DD-RSH-CAM with spin-orbit coupling predicts that SrZrO3 (Pnma) (on the r2SCAN structure) has a calculated direct gap Eg^dir of 6.65 eV. r²SCANh gives GGG (gadolinium gallium garnet) a calculated direct gap Eg^dir of 5.01 eV. Experimentally, it has a band gap of 5.66 eV (single crystal, spectroscopic ellipsometry and transmittance). PBE0 gives blue vitriol (CuSO4·5H2O) a calculated direct gap Eg^dir of 5.19 eV. B3LYP predicts that rhombohedral vanadium(III) chloride (R-3) has a calculated direct gap Eg^dir of 2.93 eV. As measured, VCl3 (R-3) has a band gap of 2.08 eV (film, 1 layer, 4.3 K, scanning tunnelling spectroscopy).